First-principles data

Compound	Symmetry	Case	Theory	Remark	Result	experiment
orthorhombic AuTl intermetallic	Pnma, no. 62	-	HSE06 hybrid DFT	without LO-TO splitting	top zone-centre optical mode 114 cm⁻¹	-
C8H2Cl4O4	C2/m	at 4.5 GPa	r2SCAN meta-GGA	doubtful	hole effective mass (harmonic mean over directions) 3.344 m0	-
Pb4CdS3Se2	R3m	+1.5% biaxial strain in the (11-20) plane	HSE06 hybrid DFT	-	atomic volume 26.6 Å^3/atom	-
rhombohedral Ag2S3 (silver sulfide)	R-3m, no. 166	at 7.5 gigapascals	HISS	-	near-Fermi-level density of states (DOS, window half-width ≈ 0.2 eV) 0.269 states/eV per atom	-
tetragonal Rh4Zn3Sn intermetallic	I4/mmm, no. 139	-	PET-MAD-S 1.6 (machine-learned potential)	-	lowest ω_opt(Γ) (< 0 if imaginary) 110.6 cm⁻¹	-
Pb2Hg2STe3	P3m1	-	HSE06 hybrid DFT	-	calculated minimum direct energy gap 0.593 eV; hole effective mass (harmonic mean over directions) 0.461 m0	-
trirutile zinc tantalate	-	-	HSE06 hybrid DFT	-	atomic volume 11.5 Å^3/atom	ZnTa2O6 (Pbcn): volume = 11.32 Å³/atom (diffraction)
C3H5NSe2	P-1	-	rev-vdW-DF2	doubtful: it includes the strain energy of another functional's geometry	E_f 0.03 eV/atom	-
orthorhombic Ag2HgSiS4	Pmn21, no. 31	(001)-plane biaxial strain: -3%	HSE06 hybrid DFT	-	calculated band gap E_g 1.71 eV	-
orthorhombic AgCu2GaS4 (silver copper gallium sulfide)	Pmn21, no. 31	-	PBEsol+DMFT	-	max. long-lived d moment (PM state) 0.029 μB; maximum instantaneous local moment of a d shell 0.463 μB; quasiparticle mass renormalization 1.016	-
rhombohedral As2SSe2	R-3m, no. 166	+1.2% [11-20] uniaxial strain	HSE06+D3	-	c 27.72 Å; D_calc 5.133 g/cm3; average nearest-neighbor distance 2.600 Å; shortest Se nearest-neighbour distance 2.579 Å; longest center-to-vertex distance in the Se coordination polyhedron 2.591 Å; avg. transverse strain ε_T -0.337 %	-
monoclinic CsRbI2O6	Pm, no. 6	in the CsKI2O6 lattice	DFT (PBEsol)	-	optical transition energy (median) 6.923 eV	-
cubic MnAl (manganese aluminum)	Pm-3m, no. 221	-	r2SCAN meta-GGA	-	magnetic moment per atom 1.66 μB per atom	-
rhombohedral Nb4W2CoAl intermetallic	R-3m, no. 166	-	HSE06 hybrid DFT	-	calculated band gap E_g 0.00 eV	-
tetragonal Hf2MoPt intermetallic	P4/mmm, no. 123	-	r2SCAN meta-GGA	-	atomic volume 18.0 Å^3/atom	-
monoclinic La3Ru2Ge3 (lanthanum ruthenium germanide)	C2/m, no. 12	-	HSE06 hybrid DFT	-	near-Fermi-level density of states (DOS, window half-width ≈ 0.2 eV) 0.331 states/eV per atom	-